zinc blende ZnS, uniaxial strain ε = -0.8% along [001] by PBE => mass density 4.018 g/cc, mean nearest-neighbour distance 2.356 angstrom, shortest S–neighbor distance in the first coordination shell 2.356 angstrom, largest S–ligand distance in the first coordination shell 2.356 angstrom, strain averaged over the two transverse directions 0.288 % [experimental value: unstrained ZnS (sphalerite, F-43m): density = 4.09 g/cm³]
D022-TiGa3 by PBEsol => mass density 7.018 g/cc, mean nearest-neighbour distance 2.649 angstrom, a 3.746 angstrom, unit-cell edge length c 8.670 angstrom, mean distance d_avg of the 12 nearest atoms from the Ga site 2.793 angstrom [experimental value: a = 3.789, c = 8.734 Å (D022)]
PtAuZn2Ge2 (space group R-3m) by PBE => mass density 9.876 g/cc, mean nearest-neighbour distance 2.624 angstrom, a 4.261 angstrom, unit-cell edge length c 21.43 angstrom, mean distance d_avg of the 7 nearest atoms from the Zn site 2.797 angstrom
beta-nickel monoaluminide by PBEsol => mass density 6.071 g/cc, mean nearest-neighbour distance 2.478 angstrom, a 2.862 angstrom, mean distance d_avg of the 8 nearest atoms from the Ni site 2.478 angstrom [experimental value: density = 5.86 g/cm³, a = 2.88 Å]
BiScO3 (bismuth scandium oxide) (space group Pm-3m) by PBEsol => mass density 7.723 g/cc, mean nearest-neighbour distance 2.176 angstrom, a 4.019 angstrom, d_min(Bi–any atom) 2.842 angstrom
Sr2TiPbO6 (space group P4/mmm) by PBEsol => mass density 6.545 g/cc, mean nearest-neighbour distance 2.147 angstrom, a 5.718 angstrom, unit-cell edge length c 4.084 angstrom, mean distance d_avg of the 6 nearest atoms from the Pb site 2.093 angstrom
La2FeAlO6 (space group R-3) by PBEsol => mass density 7.026 g/cc, mean nearest-neighbour distance 2.007 angstrom, a 5.363 angstrom, unit-cell edge length c 13.00 angstrom, mean distance d_avg of the 6 nearest atoms from the La site 2.567 angstrom
NiPt3Al6 (space group P3m1) by PBEsol => mass density 8.736 g/cc, mean nearest-neighbour distance 2.493 angstrom, a 4.156 angstrom, unit-cell edge length c 10.24 angstrom, mean distance d_avg of the 11 nearest atoms from the Ni site 2.617 angstrom
GeScInTe4 (space group I-4m2) by PBEsol => mass density 6.094 g/cc, mean nearest-neighbour distance 2.904 angstrom, a 5.839 angstrom, unit-cell edge length c 11.87 angstrom, mean distance d_avg of the 6 nearest atoms from the Sc site 2.919 angstrom
HfRuTi2O8 (space group P2) by PBE => mass density 5.598 g/cc, mean nearest-neighbour distance 1.964 angstrom, a 5.504 angstrom, lattice parameter b 5.516 angstrom, unit-cell edge length c 5.617 angstrom, lattice angle β of the conventional cell 118.9 deg
AgAlGe2O6 (space group R-3) by PBEsol => mass density 5.010 g/cc, mean nearest-neighbour distance 1.964 angstrom, a 4.952 angstrom, unit-cell edge length c 17.61 angstrom, mean distance d_avg of the 6 nearest atoms from the Al site 1.933 angstrom
cubic Laves phase LaAl2 (space group Fd-3m) by PBEsol => mass density 4.893 g/cc, mean nearest-neighbour distance 3.014 angstrom, a 8.060 angstrom, mean distance d_avg of the 16 nearest atoms from the La site 3.379 angstrom [experimental value: density = 4.74 g/cm³ (X-ray density), a = 8.18 Å (C15 (Cu2Mg type), diffraction)]
Al2Ge2O7 (space group C2/c) by PBE => mass density 3.947 g/cc, mean nearest-neighbour distance 1.759 angstrom, a 7.285 angstrom, lattice parameter b 7.826 angstrom, unit-cell edge length c 9.817 angstrom, lattice angle β of the conventional cell 110.6 deg [experimental value: a = 7.132, b = 7.741, c = 9.702 Å (diffraction structure refinement, on the paper's own axes)]
SnMgO2 (space group Aem2) by rev-vdW-DF2 => mass density 5.445 g/cc, mean nearest-neighbour distance 2.063 angstrom, a 10.41 angstrom, lattice parameter b 4.526 angstrom, unit-cell edge length c 4.533 angstrom, mean distance d_avg of the 2 nearest atoms from the Mg site 2.000 angstrom
rock salt lithium bromide by PBE => mass density 3.451 g/cc, mean nearest-neighbour distance 2.754 angstrom, a 5.508 angstrom, mean distance d_avg of the 6 nearest atoms from the Br site 2.754 angstrom [experimental value: density = 3464 kg/m³ (298 K), a = 5.5 Å (rock-salt, powder X-ray diffraction)]
simple cubic elemental antimony by PBEsol => mass density 7.028 g/cc, mean nearest-neighbour distance 3.064 angstrom, a 3.064 angstrom, mean distance d_avg of the 6 nearest atoms from the Sb site 3.064 angstrom [experimental value: a = 3.16 Å (diffraction); Sb (antimony, A7 (arsenic type), R-3m): density = 6.7 g/cm³]
rutile molybdenum(IV) oxide by PBEsol => mass density 6.315 g/cc, mean nearest-neighbour distance 1.991 angstrom, a 4.618 angstrom, unit-cell edge length c 3.156 angstrom, mean distance d_avg of the 6 nearest atoms from the Mo site 2.016 angstrom [experimental value: a = 4.847, c = 2.814 Å (diffraction); MoO2 (rutile-type): density = 6.47 g/cm³]
Pt3Ga2Sn2 (space group Cm) by PBE => mass density 11.63 g/cc, mean nearest-neighbour distance 2.632 angstrom, a 12.44 angstrom, lattice parameter b 4.070 angstrom, unit-cell edge length c 5.504 angstrom, lattice angle β of the conventional cell 99.71 deg
SnS2 (stannic sulfide) (space group P4_2/mnm) by PBE+D3(BJ) => mass density 4.334 g/cc, mean nearest-neighbour distance 2.525 angstrom, a 6.071 angstrom, unit-cell edge length c 3.801 angstrom, d_min(Sn–any atom) 2.525 angstrom [experimental value: SnS2 (P-3m1): density = 4.5 g/cm³ (288 to 298 K)]
HfSnP2I2 (space group Pm) by PBE+D3(BJ) => mass density 6.151 g/cc, mean nearest-neighbour distance 2.682 angstrom, a 6.069 angstrom, lattice parameter b 3.873 angstrom, unit-cell edge length c 7.042 angstrom, lattice angle β of the conventional cell 91.30 deg
SrIn2Se4 (space group Cccm) by r²SCAN => mass density 5.034 g/cc, mean nearest-neighbour distance 2.682 angstrom, a 6.799 angstrom, lattice parameter b 11.03 angstrom, unit-cell edge length c 11.14 angstrom, mean distance d_avg of the 4 nearest atoms from the In site 2.617 angstrom
NaCl-type indium monoantimonide by PBEsol => mass density 7.138 g/cc, mean nearest-neighbour distance 3.019 angstrom, a 6.038 angstrom, mean distance d_avg of the 6 nearest atoms from the Sb site 3.019 angstrom [experimental value: InSb (cubic, F-43m): density = 5.78 g/cm³]
Y4InN5 (space group R-3m) by PBEsol => mass density 6.439 g/cc, mean nearest-neighbour distance 2.401 angstrom, a 3.424 angstrom, unit-cell edge length c 41.17 angstrom, mean distance d_avg of the 6 nearest atoms from the Y site 2.414 angstrom
Cs4NiAs2Cl12 (space group R-3m) by PBEsol => mass density 3.685 g/cc, mean nearest-neighbour distance 2.596 angstrom, a 7.198 angstrom, unit-cell edge length c 35.12 angstrom, mean distance d_avg of the 6 nearest atoms from the Ni site 2.387 angstrom
Pb3GeO4 (space group Cm) by rev-vdW-DF2 => mass density 8.166 g/cc, mean nearest-neighbour distance 2.159 angstrom, a 5.675 angstrom, lattice parameter b 5.642 angstrom, unit-cell edge length c 9.631 angstrom, lattice angle β of the conventional cell 90.49 deg
ZnGeN2 (space group P3m1) by r²SCAN => mass density 5.978 g/cc, mean nearest-neighbour distance 1.870 angstrom, a 3.170 angstrom, unit-cell edge length c 5.298 angstrom, d_min(Zn–any atom) 1.964 angstrom
SrCd4La (space group F-43m) by PBEsol => mass density 7.298 g/cc, mean nearest-neighbour distance 3.170 angstrom, a 8.506 angstrom, mean distance d_avg of the 16 nearest atoms from the Sr site 3.567 angstrom
CO2 (space group P63/mmc) by PBEsol => mass density 2.325 g/cc, mean nearest-neighbour distance 1.366 angstrom, a 4.465 angstrom, unit-cell edge length c 7.280 angstrom, mean distance d_avg of the 4 nearest atoms from the C site 1.366 angstrom [experimental value: CO2 (solid, Pa-3): density = 1564 kg/m³ (194.25 K, solid at equilibrium with its vapour)]
pyrite-type RuS2 (space group Pa-3) by PBEsol => mass density 6.317 g/cc, mean nearest-neighbour distance 2.242 angstrom, a 5.580 angstrom, mean distance d_avg of the 6 nearest atoms from the Ru site 2.335 angstrom [experimental value: density = 6.43 g/cm³ (laurite), a = 5.6 Å (pyrite, 298 K, X-ray diffraction)]
monoclinic HfO2 (space group P21/c) by PBEsol => mass density 10.32 g/cc, mean nearest-neighbour distance 2.065 angstrom, a 5.078 angstrom, lattice parameter b 5.157 angstrom, unit-cell edge length c 5.246 angstrom, lattice angle β of the conventional cell 99.65 deg [experimental value: density = 10.108 g/cm³ (monoclinic, baddeleyite type, 298 K, X-ray density), a = 5.116, b = 5.172, c = 5.295 Å (on the paper's own axes)]
Ca3Ag3PSb2 (space group P-6) by PBEsol => mass density 5.982 g/cc, mean nearest-neighbour distance 2.815 angstrom, a 7.252 angstrom, unit-cell edge length c 4.378 angstrom, mean distance d_avg of the 9 nearest atoms from the Sb site 2.993 angstrom
rock salt scandium(III) nitride (space group Fm-3m), uniaxial strain ε = +0.5% along [001] by PBEsol => mass density 4.364 g/cc, mean nearest-neighbour distance 2.234 angstrom, shortest Sc–neighbor distance in the first coordination shell 2.234 angstrom, largest Sc–ligand distance in the first coordination shell 2.247 angstrom, strain averaged over the two transverse directions -0.099 % [experimental value: unstrained ScN (cubic, Fm-3m): density = 4.21 g/cm³ (theoretical (fully dense) density)]